First-principles data

Task: estimate the r²SCAN result for BeO (beryllium oxide) (Pbam).
Answer: density 2.98 g/cm³, energy above competing phases 17 meV/atom and cohesive energy 6.28 eV/atom
In experiments on BeO (P63mc), the density is 3 g/cm³ (fiber) and the cohesive energy is 280.55 kcal/mol (single crystal, atomization enthalpy at 298.15 K).

Task: estimate the r²SCAN result for D022 CrNi3.
Answer: largest atomic moment 2.35 μB and size of the spin polarisation at Fermi level 0.0 %

Q: What does GGA-PBE give for Li3BO3 (lithium orthoborate) (R-3c) (without spin polarization)?
A: The density is 2.32 g/cm³ and the cohesive energy is 5.10 eV/atom.

Task: estimate the r²SCAN result for BaPd2Zn (R-3m).
Answer: density 8.46 g/cm³, energy above competing phases 33 meV/atom, cohesive energy 3.53 eV/atom and states at Fermi level 0.35 per eV per atom

Q: What does HSE give for Ba2SnWO6 (Fm-3m)?
A: The calculated band gap is 1.46 eV.

Task: estimate the r²SCAN result for Mn2(NH3)S2 (P21/m).
Answer: net magnetic moment 0.00 μB per atom

Q: What does r²SCAN give for NaMgPdH6 (F-43m)?
A: The volume is 8.7 Å³ per atom.

Task: estimate the GGA-PBE result for KCdBi (P4/nmm).
Answer: net magnetic moment 0.00 μB per atom

Task: estimate the r²SCAN result for Ti6PbBi (F4132).
Answer: net magnetic moment 0.74 μB per atom

Q: What does r²SCAN give for V3Mn3BeSi2 (P-62m)?
A: The calculated band gap is 0.00 eV.

Q: What does HSEsol give for LiCaGeSe3 (P-31m)?
A: The calculated band gap is 2.57 eV.

Q: What does GGA-PBE give for Tm3Cu4Ge4 (Immm) (remark: 4f moments left out)?
A: The net magnetic moment is 0.00 μB per atom.

Task: estimate the r²SCAN result for Li4Sc2P3Cl (P-3m1).
Answer: calculated band gap 0.12 eV

Task: estimate the r²SCAN result for LiZn3 (Pm-3m).
Answer: net magnetic moment 0.00 μB per atom

Q: What does HSE give for Cs2PdBr4 (cesium tetrabromopalladate(II)) (P4/mmm)?
A: The calculated least direct gap is 2.86 eV.

Q: What does r²SCAN give for La2AlMoO6 (P21/c)?
A: The formation energy is -3.15 eV per atom.

Q: What does HSE give for GdAlO3 (gadolinium aluminate) (R-3c)?
A: The calculated least direct gap is 6.57 eV.
Experiment gives GdAlO3 (Pnma) an optical gap of 7.08 eV (host exciton energy).

Task: estimate the r²SCAN result for Be5GeO4N2 (P-4m2).
Answer: net magnetic moment 0.00 μB per atom

Task: estimate the r²SCAN result for ZnAlPS (R3).
Answer: volume 22.7 Å³ per atom

Q: What does optB86b-vdW give for Na2HoScO4 (R-3m)?
A: The formation energy is -2.99 eV per atom.

Task: estimate the HSEsol result for KSc2InTe4 (P2/m).
Answer: volume 30.6 Å³ per atom

Task: estimate the r2SCAN+U result for Tl2NiMnO6 (R3).
Answer: volume 11.2 Å³ per atom

Q: What does r²SCAN give for YTi2C2 (P-3m1)?
A: The formation energy is -0.55 eV per atom.

Q: What does HSE give for LiTcO4 (C2/c)?
A: The calculated least direct gap is 4.51 eV.

Q: What does HSE06+D3 give for BOF (Cmc21)?
A: The calculated least direct gap is 8.92 eV and the density is 2.00 g/cm³.

Q: What does GGA-PBE give for SrYb2F6 (P-3m1)?
A: The formation energy is -3.74 eV per atom.

Q: What does r2SCAN+rVV10 give for Zn2(OH)4·3H2O (C2)?
A: The formation energy is -1.16 eV per atom.

Q: What does HSE give for K2LiGaAs2 (Pmmn)?
A: The calculated band gap is 0.83 eV.

Q: What does r2SCAN+rVV10 give for MnSe (manganese selenide) (Cm)?
A: The volume is 22.6 Å³ per atom.
Experiment gives MnSe (P63mc) a volume of 24.70 Å³/atom (diffraction).

Q: What does r²SCAN give for Sr2FeTiO6 (R-3m)?
A: The volume is 11.7 Å³ per atom.

Q: What does LDA give for Co2AlSi2 (P-3m1)?
A: The net magnetic moment is 0.00 μB per atom.

Task: estimate the r2SCANh result for KNaO (P4/nmm).
Answer: calculated least direct gap 3.95 eV, density 2.69 g/cm³ and energy above competing phases 1 meV/atom